We ran r²SCAN on Ru-site Co (CoRu) (next to 6 Ge, 6 Ru and 1 Si) in ordered RuGe₀.₇₅Si₀.₂₅ (R3, #146) (substitution level 1/16) and found that its cell length a is 6.821 Å, its lattice parameter c is 8.285 Å, its ⟨d⟩ from the doped site to its 13 NNs is 2.730 Å and its relative change in volume per atom is -0.728 %.

We ran PBE on ordered InP₀.₂₅As₀.₂₅Sb₀.₅ (R3m, #160) (biaxially strained by -0.5% in the (0001) plane) and found that its cell length a is 4.471 Å and its lattice parameter c is 44.29 Å.

We ran r²SCAN on As-site Si (SiAs) (site 1 of 3) in ordered Ga₀.₇₅Al₀.₂₅As₀.₇₅Sb₀.₂₅ (Pmm2, #25) (substitution level 1/12) and found that its cell length a is 4.101 Å, its lattice parameter b is 4.044 Å, its lattice parameter c is 11.67 Å, its ⟨d⟩ from the doped site to its 4 NNs is 2.410 Å and its relative change in volume per atom is -0.167 %.

We ran PBE on Cd₂HgS₃ (Cm, #8) and found that its cell length a is 7.279 Å, its lattice parameter b is 12.61 Å and its lattice parameter c is 4.206 Å.

In the lab, LaSi2 (I41/amd) shows a = 4.28, c = 13.75 Å (C_c (ThSi2 type)). When alpha-ThSi2-type LaSi2 (I41/amd) is calculated with r²SCAN, the cell length a is 4.374 Å and the lattice parameter c is 13.70 Å.

In the lab, PbSe (cubic, Fm-3m) shows a density of 8.15 g/cm³. We ran rev-vdW-DF2 on PbSe (Cmcm, #63) and found that its cell length a is 4.280 Å, its lattice parameter b is 11.99 Å, its lattice parameter c is 4.473 Å, its mass density is 8.278 g/cc, its mean nearest-neighbour (NN) spacing is 2.847 Å and its average spacing between neighboring layers is 5.996 Å.

We ran PBEsol on SiGe (P1) and found that its cell length a is 3.932 Å, its lattice parameter b is 6.803 Å and its lattice parameter c is 10.39 Å.

When Ag₂Cu₃Cl₄Br (R3m, #160) is calculated with PBE, the cell length a is 3.940 Å, the lattice parameter c is 51.50 Å, the mass density is 4.519 g/cc, the mean nearest-neighbour (NN) spacing is 2.415 Å and the shortest interatomic distance is 2.311 Å.

We ran PBE on Se-site Te (TeSe) in pyrite-type PdSe₂ (substitution level 1/16) and found that its cell length a is 6.297 Å, its ⟨d⟩ from the doped site to its 4 NNs is 2.668 Å and its relative change in volume per atom is 1.415 %.

When ordered W₀.₅Mo₀.₅S₁.₇₅Se₀.₂₅ (P3m1, #156) is calculated with r2SCAN+D3(BJ), the cell length a is 3.185 Å and the lattice parameter c is 24.89 Å.

We ran PBEsol on Hg-site Al (AlHg) (site 3 of 3) in ordered Cd₀.₄Hg₀.₆Te (R3m, #160) (doped with 11.1% aluminum) and found that its cell length a is 4.628 Å, its lattice parameter c is 55.77 Å, its ⟨d⟩ from the doped site to its 4 NNs is 2.665 Å and its relative change in volume per atom is -0.280 %.

We ran PBE on Sc-site Sr (SrSc) (site 1 of 2) in Sc₂AlN₃ (C2/m, #12) (doped with 25% strontium) and found that its cell length a is 9.384 Å, its lattice parameter b is 5.160 Å, its lattice parameter c is 6.490 Å, its ⟨d⟩ from the doped site to its 6 NNs is 2.592 Å and its relative change in volume per atom is 22.16 %.

When Nb5CN4 (I4/m) is calculated with PBEsol, the cell length a is 6.977 Å and the lattice parameter c is 4.368 Å.

When Si-site P (PSi) (site 7 of 7) in ordered Ge₀.₁₂₅Si₀.₈₇₅C (P3m1, #156) (doped with 14.3% phosphorus) is calculated with PBE, the cell length a is 3.126 Å, the lattice parameter c is 20.22 Å, the ⟨d⟩ from the doped site to its 4 NNs is 1.863 Å and the relative change in volume per atom is -0.611 %.

We ran LDA on MoTaO₄ (P4̄2₁m, #113) and found that its cell length a is 4.872 Å, its lattice parameter c is 5.616 Å, its mass density is 8.494 g/cc, its mean nearest-neighbour (NN) spacing is 1.975 Å and its average nearest-neighbor distance around Ta (CN = 6) is 2.031 Å.

When ordered Sn₀.₀₆₂₅Si₀.₄₃₇₅Ge₀.₅ (I4̄m2, #119) is calculated with r²SCAN, the cell length a is 7.945 Å and the lattice parameter c is 11.23 Å.

We ran r2SCAN+D3(BJ) on ordered In₀.₂₅Ga₀.₇₅Se (P3m1, #156) and found that its cell length a is 3.817 Å and its lattice parameter c is 16.29 Å.

As measured, Sr2Si (Pnma) has a = 8.11, b = 5.15, c = 9.54 Å (diffraction, on the paper's own axes). We ran PBEsol on Sr₂Si (Pnma, #62) and found that its cell length a is 7.972 Å, its lattice parameter b is 5.092 Å and its lattice parameter c is 9.490 Å.

We ran PBE on Ta2O5 (Pbam) and found that its cell length a is 5.778 Å, its lattice parameter b is 12.02 Å and its lattice parameter c is 3.616 Å.

We ran PBEsol on Ge-site Ga (GaGe) in ordered Ge₀.₅Si₀.₅O₂ (I4̄, #82) (substitution level 1/5) and found that its cell length a is 5.006 Å, its lattice parameter c is 7.570 Å, its ⟨d⟩ from the doped site to its 4 NNs is 1.820 Å and its relative change in volume per atom is 2.261 %.

When Ag₂Al₃ (C2/m, #12) is calculated with PBE, the cell length a is 8.737 Å, the lattice parameter b is 3.953 Å, the lattice parameter c is 6.295 Å, the mass density is 5.722 g/cc, the mean nearest-neighbour (NN) spacing is 2.689 Å and the β (conventional cell) is 127.6 deg.

We ran r²SCAN on Ta substituting for Nb (site 1 of 2) in Nb2VN3 (P-6m2) (8.33% Ta) and found that its cell length a is 2.892 Å, its lattice parameter c is 16.79 Å, its ⟨d⟩ from the doped site to its 6 NNs is 2.200 Å and its relative change in volume per atom is -0.003 %.

Experiment gives VB2 (P6/mmm) a = 3, c = 3.05 Å (AlB2 type, approximate). When hexagonal VB₂ is calculated with PBEsol, the cell length a is 2.981 Å and the lattice parameter c is 2.988 Å.

When Cd₃S₂Se (P3̄m1, #164) is calculated with r²SCAN, the cell length a is 3.911 Å and the lattice parameter c is 9.581 Å.